Calculated properties

Within DFT (LDA), Zn4Hg2SeTe5 (space group P3m1) is found to have an E_f of -0.31 eV atom⁻¹.
Sb2AlNAs2 (space group P-3m1) was studied in r2SCAN+D3(BJ) (remark: doubtful: it includes the strain energy of another functional's geometry), where its E_f equals 0.30 eV atom⁻¹.
Within RPA@r2SCAN, Ni3CaSi2 (space group P6/mmm) is found to have an E_f of -0.50 eV atom⁻¹.
MnRb3Cl5 (space group I4/mcm) was studied in DFT-r2SCAN, where its E_f equals -2.06 eV atom⁻¹.
Ni4ZrHf2Sb4 (space group I-42m) was studied in DFT-r2SCAN, where its E_f equals -0.69 eV atom⁻¹.
Within vdW-DF, RuCoCaGe2 (space group I-4m2) (remark: doubtful: it includes the strain energy of another functional's geometry) is found to have an E_f of -0.39 eV atom⁻¹.
Within MACE-MPA-0 (machine-learned potential), TaY3S7 (space group Cmcm) is found to have an E_f of -1.61 eV atom⁻¹.
Within DFT-HSE06, SnGe2SiSe8 (space group P-4) is found to have an E_f of -0.38 eV atom⁻¹.
Al3Pt5 (space group Pbam) was studied in PET-OMAD-S (machine-learned potential), where its E_f equals -0.91 eV atom⁻¹. When Al3Pt5 (Pbam) is measured, the formation enthalpy is -0.9121 eV/atom (quoted from the de Boer and Pretorius compilations).
Within GAM, CdHg2S3 (space group Cc) is found to have an E_f of -0.16 eV atom⁻¹.
In2Ca6O (space group Fm-3m) was studied in r2SCAN+D3(BJ)-ATM, where its E_f equals -1.02 eV atom⁻¹.
Ni8Y2SiGe (space group Immm) was studied in DFT-r2SCAN, where its E_f equals -0.55 eV atom⁻¹.
NaBSe2 (space group I-42d) was studied in RPA@r2SCAN (remark: doubtful: it includes the strain energy of another functional's geometry), where its E_f equals -0.66 eV atom⁻¹.
Within BLYP, Ni9AuSn2 (space group P4/mmm) (remark: doubtful: it includes the strain energy of another functional's geometry) is found to have an E_f of 0.09 eV atom⁻¹.
Within mBEEF, SnAu4GeSb2 (space group Imma) (Imma site ordering, fraction of unlike pairs = 62%) (remark: doubtful: it includes the strain energy of another functional's geometry) is found to have an E_f of -0.13 eV atom⁻¹.
Ba3CaS4 (space group P4/mmm) was studied in RPA@r2SCAN, where its E_f equals -2.45 eV atom⁻¹.